Calculated properties

## Tc2Mo2C3(20-23) slab in P-6m2
r2SCAN results
surface energy: 3.32 J/m^2

## MoAs23Te12Se24 in P1
r²SCAN+rVV10 results
Debye velocity v_D: 1.93 km s⁻¹
maximum sound velocity over all directions: 4.30 km s⁻¹
slowest speed of sound in any crystal direction: 1.38 km s⁻¹
polycrystalline specific acoustic impedance ρv_L: 17.0 MRayl
κ_min (Cahill, 300 K): 0.41 W/(m K)

## FePt2 in I4/mmm, (102) surface
r2SCAN results
work function φ: 4.88 eV

## YRbO2 in P6_3/mmc
r2SCAN results
ΔH_f: -2.96 eV atom⁻¹

## selenium(IV) oxide in P2_12_12_1
r²SCAN+rVV10 results
mean atomic volume: 14.4 Å³/atom
experimental value: SeO2 (P42/mbc): volume = 14.65 Å³/atom (173 K, diffraction)

## ordered AlAs0.25P0.75 in P-43m
r2SCAN results
ΔH_f: -0.71 eV atom⁻¹

## vanadium dioxide fluoride in P2_1/c
r²SCAN+U+rVV10 results
density: 3.44 g/cm³
energy relative to competing phases: 11 meV atom⁻¹

## ordered Cs0.5Li0.5GaTeSe in P2
r²SCAN+rVV10 results
remark: with most of the surface rearranged
flatness of the crystal's equilibrium form: 1.47

## Sc8CsGe2S8 in P2/m
r2SCAN results
K_0: 50 GPa

## stillwellite-type BaBAsO5, carriers: electrons
HSE06 results
smallest principal electron effective mass (HSE06): 0.49 m_e
HSE06 conduction-band effective mass in the heavy-mass direction: 0.61 m_e
assured electron DOS mass m_de calculated with the HSE06 hybrid functional: 0.51 m_e
electron Fermi-surface complexity factor calculated with the HSE06 hybrid functional: 1
assured Fermi surface complexity factor for electrons from HSE06: 1
HSE06 minimum direct CB1–CB2 splitting near the CBM: 1.45 eV

## CaAl2O4 in P21/m, (010) surface
r2SCAN results
surface energy: 1.10 J/m^2

## PdGe2 in Cmce
r2SCAN results
computed bandgap energy: 0.00 eV

## AlAu2MgTh in P4/nmm
r2SCAN results
mean atomic volume: 21.3 Å³/atom

## Sn3GaI3Br2Cl4 in P-3
HSE06+D3 results
computed bandgap energy: 2.78 eV

## Ge2P2Se6 in R-3
r²SCAN+rVV10 results
magnetization M: 0.00 μB per atom

## calcium silicofluoride in P-1
r2SCAN results
mean atomic volume: 11.3 Å³/atom

## Ac4O5S in P-3m1
r²SCAN+rVV10 results
density: 8.50 g/cm³
energy relative to competing phases: 4 meV atom⁻¹
E_coh: 6.82 eV atom⁻¹

## Zr11Sc4GeS30 in C2/m
r2SCAN results
ΔH_f: -1.74 eV atom⁻¹

## Dy2O2S in P63/mmc, (10-10) surface
r2SCAN results
remark: 4f levels left out
E_vac − E_VBM: 5.80 eV

## Fe5ZnO9 in P2_1/c
r²SCAN+U results
K_0: 199 GPa

## ReMoVN3 in R-3m
r2SCAN results
computed bandgap energy: 0.00 eV

## Ga2MgSiN4 in I-42m
HSE06 results
computed bandgap energy: 4.19 eV

## Cd6Hg3Li2GeTe4Se8(110) slab in P222
r²SCAN+rVV10 results
remark: may be polar
surface energy: 0.44 J/m^2

## Mg4CdS5 in C2/m
HSE06 results
computed bandgap energy: 3.02 eV

## Cs2Li2CuGaSe4 in C222
r2SCAN results
ΔH_f: -1.17 eV atom⁻¹

## SiTe4O4F20 in I-4
G0W0 from r²SCAN (with r²SCAN's spin-orbit coupling added) results
computed smallest direct gap from G0W0 with spin-orbit coupling: 8.69 eV
computed minimum direct gap minus fundamental gap from G0W0 with spin-orbit coupling: 0.00 eV

## LiGdSiO4 in P4122
r2SCAN results
mean atomic volume: 11.4 Å³/atom

## Ga2CuAgO4 in P-6m2
r2SCAN results
magnetization M: 0.00 μB per atom

## BaSi2B2O8 in P-3
r2SCAN results
magnetization M: 0.00 μB per atom

## Ti17Ru31Ge16 in I-43m
r2SCAN results
elastic shear modulus: 127 GPa
elastic modulus: 324 GPa

## Ga2BeSe4 in I-4
DD-r²SCANH with spin-orbit coupling results
computed bandgap energy: 3.08 eV

## Al6O in P3m1
r²SCAN+rVV10 results
ΔH_f: -0.71 eV atom⁻¹